DFT results

Crystal; Space group; Case; Method; Remark; Result; expt.
In₂Ni₃Sb₂(001); C2/m; 15.4 Å film; PBE; -; "mean nearest-neighbor separation 2.588 Å; slab thickness d between the centres of the outermost atoms 13.59 Å; shortest interatomic distance d_min 2.499 Å"; -
MgO(110); -; 10.4 Å film; r²SCAN; -; conduction band minimum below the vacuum level 2.14 eV; MgO (Fm-3m): electron affinity 1.2 eV
alpha-PbO2-type O₂Ti(001); -; 9.8 Å film; PBEsol; -; calculated Eg (direct) 2.553 eV; bulk O2Ti (anatase, I41/amd): smallest direct gap 3.5 eV
O₈Ti₃Zr(100); Cmmm; 9.7 Å film; r²SCAN; -; surface energy γ 1.02 J/m2; -
B33 HfNi; Cmcm; (010) surface, 14.6 Å film; PBEsol; -; surface energy γ 1.90 J/m2; -
Hg₂Na; -; (10-10) slab, about 14 Å thick, with Al for the outermost Hg; PBE; -; E_vac − EF 4.08 eV; -
In3GaSe3S; Pm; sheet, 1 layer; LDA; -; effective mass of electrons 0.18 m0; -
C₂NbSi; P6₃mc; neutral Nb vacancy defect, 32-atom cell; TPSS; -; D(E) averaged from about 0.4 eV below to about 0.4 eV above EF 0.315 states/eV per atom; -
Sn2GeSi; P3m1; (11-20) surface, 8.6 Å film, hydrogen-capped; LDA; -; conduction band minimum below the vacuum level 3.74 eV; -
Bi₂BrClS₂; Pmn2₁; -; PBE+D3(BJ); -; "crystal density 6.348 g/cm³; mean nearest-neighbor separation 2.747 Å; unit cell dimension a 4.022 Å; lattice parameter b 8.041 Å; unit cell dimension c 9.666 Å; average distance from Br to its 2 nearest neighbors 3.048 Å"; -
Rh; -; (11-20) slab, about 8 Å thick, with Co for the outermost Rh; PBE; -; calculated energy gap 0.00 eV; -
AuF₄K; I4/mcm; neutral Au antisite on the K site, 24-atom cell, from the pure elements; PBE; -; formation enthalpy 6.03 eV; -
lonsdaleite Ge(10-10); -; 13.9 Å film, hydrogen-capped; HSE06; -; conduction band minimum below the vacuum level 3.45 eV; -
Sn2GeSeTe2; P3m1; (11-20) surface, 6.4 Å film; PBEsol; -; ionization potential (IP) 4.53 eV; -
pyrite-type PdSe₂(100); -; 9.3 Å film; LDA; -; E_vac − EF 4.98 eV; PdSe2 (puckered pentagonal layered, Pbca): work function 4.88 eV (film, 20 layers, Kelvin probe force microscopy)
Al₂Ga₂SSe₃; P3m1; -; PET-OMat-S+D3(BJ) (machine-learned potential); -; formation energy from the elements -0.66 eV atom⁻¹; -
ScAlO3; C2/m; (001) surface, 12.8 Å film; RPBE; -; conduction band minimum below the vacuum level 1.96 eV; -
C₂SiSn; P3m1; substitutional In on the Sn site (site 2 of 3), 1 in 9; PBE; doubtful; "net spin magnetic moment per cell 0.250 Bohr magnetons; maximum local spin moment 0.025 Bohr magnetons"; -
fcc Ru; -; -; r²SCAN; -; D(E) averaged from about 0.4 eV below to about 0.4 eV above EF 1.034 states/eV per atom; -
orthorhombic MgSiN2; Pna21; (100) surface, 8.0 Å film; PBE; -; ionization potential (IP) 4.78 eV; -
SnSi5Ge6; P3m1; -; revTPSS; -; formation energy from the elements 0.05 eV atom⁻¹; -
SSeSn; C2; substitutional Sb on the Se site (site 2 of 2), 1 in 8; PW91; -; calculated electronic gap between occupied and empty levels 0.000 eV; -
Ag3Li2Cd; P-3m1; -; PBE+D3(BJ); doubtful: it includes the strain energy of another functional's geometry; alloy formation enthalpy from the Pm-3m parent compounds AgCd and AgLi -25.46 meV atom⁻¹; -
Co₂Li₃O₆V; C2/m; neutral Li vacancy defect (site 2 of 2), 24-atom cell; PBEsol; -; "average outward relaxation of the first-neighbor shell around the defect 0.041 Å; largest displacement of a host atom 0.093 Å"; -
SZn; I-4m2; neutral Zn vacancy defect, under -1.2% of biaxial strain in the (001) plane, 32-atom cell; PBEsol+D3; doubtful: the moment doesn't fit the electron count, so bands are partly filled on this k-mesh; "calculated largest energy gap near the Fermi level 2.165 eV; calculated electronic gap between occupied and empty levels 0.000 eV"; undoped SZn (F-43m): band gap 3.7 eV (295 K, optical transmission)
Ba₃Mo₄O₁₆Sr; P1; substitutional N on the O site (site 16 of 16), 1 in 32; r²SCAN; -; "net spin magnetic moment per cell 1 Bohr magnetons; maximum local spin moment 0.557 Bohr magnetons"; -
L12 Al₃Li(111); -; 7.0 Å film; PBE+D3(BJ); -; calculated energy gap 0.00 eV; -
AsIn₂P; R3m; neutral As antisite on the In site (next to 1 As and 3 P), 28-atom cell; HSE06; -; "calculated largest energy gap near the Fermi level 0.995 eV; calculated electronic gap between occupied and empty levels 0.995 eV"; -
α-PtO2; P-3m1; -; rev-vdW-DF2; -; cell volume per atom 11.7 Å^3/atom; -
wurtzite ZnO; P63mc; (10-10) surface, 5.6 Å film; PBE+D3(BJ); -; conduction band minimum below the vacuum level 4.46 eV; electron affinity 4.6 eV (single crystal, (10-10) face, sputtered and annealed, extrapolated to time zero after annealing, ARUPS)
GeSb₂Se₄; -; neutral Se vacancy defect (site 4 of 4) in a sheet, 28-atom cell, from the pure elements; rev-vdW-DF2; doubtful; formation enthalpy 1.35 eV; -
zinc-blende SnC; F-43m; (110) surface, 7.1 Å film, hydrogen-capped; PBE; -; ionization potential (IP) 4.51 eV; -